r2SCAN gives rocksalt LiF a volume per atom of 8 Å³/atom. As measured, LiF (Fm-3m) has a volume of 8.17 Å³/atom (diffraction). MACE-MPA-0 (machine-learned potential) predicts that double perovskite Ba2MnWO6 [Fm-3m] (remark: not the ground state) has a volume per atom of 15 Å³/atom. PBEsol gives LiIn₃ [Pm-3m, no. 221] a volume per atom of 22 Å³/atom. WC gives ordered CdGeAs₀.₅P₁.₅ [C2, no. 5] a volume per atom of 23 Å³/atom. r2SCAN+SOC predicts that Nb2Pt [I4/mcm] has a volume per atom of 18 Å³/atom. SCAN+rVV10 predicts that post-perovskite MgSiO₃ (uniaxial strain ∥ [010]: -1%) has a volume per atom of 8 Å³/atom. Measurements on unstrained MgSiO3 (Pbca) find a volume of 10.42 Å³/atom (diffraction). MACE-MPA-0 (machine-learned potential) gives Cu₂Ta₃ [I4/mmm, no. 139] (at 4 gigapascals) a volume per atom of 16 Å³/atom. PBEsol predicts that HfNa₂Cl₄Br₂ [I4/m, no. 87] has a volume per atom of 28 Å³/atom. PBEsol predicts that NaK2I3 [P-3m1] has a volume per atom of 39 Å³/atom. HSE03 predicts that WYO₄ [C2/c, no. 15] has a volume per atom of 12 Å³/atom. r2SCAN gives Zn₂HgCd₃Te₆ [Cm, no. 8] (biaxial ε∥ = +3%, (100) plane) a volume per atom of 34 Å³/atom. r2SCAN predicts that Zn₂AgI₅ [P1, no. 1] has a volume per atom of 38 Å³/atom. HSE06 predicts that NiSn [P63/mmc] has a volume per atom of 17 Å³/atom. In experiments on it, the volume is 18.18 Å³/atom (diffraction). PBEsol predicts that CoGe4 [Ccce] has a volume per atom of 16 Å³/atom. SCAN gives AgLiSe [Cmme, no. 67] a volume per atom of 21 Å³/atom. optPBE-vdW gives HfPdCu [I4mm] a volume per atom of 16 Å³/atom.